tetragonal silver indium selenide; r²SCAN+rVV10; computed direct band gap 0.37 eV; vs measured: band gap = 1.2 eV (chalcopyrite, 298 K)
LiLa2AsO6 [No. 148]; HSE06; computed direct band gap 6.25 eV; theoretical density 6.65 g cm⁻³; E_compound − E_competing phases 36 meV per atom
RhSbS [No. 29]; r²SCAN+rVV10; computed direct band gap 1.39 eV
BaWS4 [No. 88]; HSE06; computed direct band gap 2.34 eV; computed band gap including spin-orbit coupling 2.27 eV
Ca3Ta2O8 [No. 88]; HSE06; computed direct band gap 5.87 eV
SrCa2O2(O2) [P4/nmm]; HSE06; computed direct band gap 4.50 eV
Ir2(SeO3)3 [No. 176]; HSE06; computed direct band gap 3.21 eV
Sr2MgCdAs2Se [No. 160]; HSE06; computed direct band gap 1.69 eV; computed band gap including spin-orbit coupling 1.59 eV
Bi3AsSe3 [No. 11]; HSEsol; computed direct band gap 0.72 eV; theoretical density 7.62 g cm⁻³; E_compound − E_competing phases 48 meV per atom
Ga3BAs4 [No. 121]; HSE06; computed direct band gap 1.64 eV
ordered Ba0.75Sr0.25O2 [No. 148]; HSE06; computed direct band gap 4.26 eV
zircon scandium vanadate; HSE06; computed direct band gap 4.25 eV; theoretical density 3.79 g cm⁻³; E_compound − E_competing phases -18 meV per atom; vs measured: optical gap = 3.49 eV (77 K, lowest band of the luminescence excitation spectrum), density = 3600 kg/m³
MnBe2P2 [Pnnm]; HSE06; computed direct band gap 0.84 eV
Si3AsP2 [No. 12]; HSE06; computed direct band gap 2.28 eV; computed band gap including spin-orbit coupling 2.15 eV; theoretical density 2.53 g cm⁻³; E_compound − E_competing phases 7 meV per atom
niobium pentoxide [No. 15]; HSE06; computed direct band gap 4.41 eV; vs measured: Nb2O5 (orthorhombic, Pbam): band gap = 3.5 eV
Be2ZnH6 [No. 72]; HSE06; computed direct band gap 6.07 eV; theoretical density 1.83 g cm⁻³; E_compound − E_competing phases 36 meV per atom
CsYTi2O6 [No. 123]; HSE06; computed direct band gap 4.28 eV
CaWN2 [No. 187]; HSE06; computed direct band gap 2.27 eV; computed band gap including spin-orbit coupling 0.40 eV
Nd3Si6N11 [No. 100]; HSEsol (remark: 4f levels left out); computed direct band gap 4.15 eV
V2SiO4 [No. 74]; HSE06; computed direct band gap 2.90 eV
YBiTe3 [No. 148]; HSE06; computed direct band gap 1.56 eV; computed band gap including spin-orbit coupling 0.71 eV
LaSbS3 [No. 161]; HSEsol; computed direct band gap 3.18 eV; computed band gap including spin-orbit coupling 3.13 eV; theoretical density 3.71 g cm⁻³; E_compound − E_competing phases 53 meV per atom
Be4ThN4 [Cmmm]; HSE06; computed direct band gap 2.50 eV; computed band gap including spin-orbit coupling 2.34 eV
LuWN3 [C2/c]; HSE06; computed direct band gap 3.30 eV; computed band gap including spin-orbit coupling 3.12 eV
NbSbO5 [No. 9]; HSE06; computed direct band gap 4.15 eV; theoretical density 5.95 g cm⁻³; E_compound − E_competing phases 10 meV per atom
La3MnAlS7 [No. 173]; HSE06; computed direct band gap 3.11 eV
Be4ZrN4 [C2/c]; HSE06; computed direct band gap 3.39 eV
potassium bismuthate [No. 163]; HSE06; computed direct band gap 2.81 eV; computed band gap including spin-orbit coupling 2.81 eV; theoretical density 5.74 g cm⁻³; E_compound − E_competing phases 6 meV per atom; vs measured: KBiO3 (phase not stated): band gap = 2.04 eV
TlAl3Mo3O11 [No. 186]; HSE06; computed direct band gap 1.97 eV; computed band gap including spin-orbit coupling 1.85 eV
magnesium selenide [No. 194]; HSE06; computed direct band gap 2.90 eV; computed band gap including spin-orbit coupling 2.86 eV; vs measured: MgSe (zinc blende, F-43m): band gap = 4.05 eV (300 K)
CsInF3 [No. 225]; HSE06; computed direct band gap 4.26 eV; computed band gap including spin-orbit coupling 3.86 eV
Mg2ZnBeTe4 [No. 6]; HSE06; computed direct band gap 2.09 eV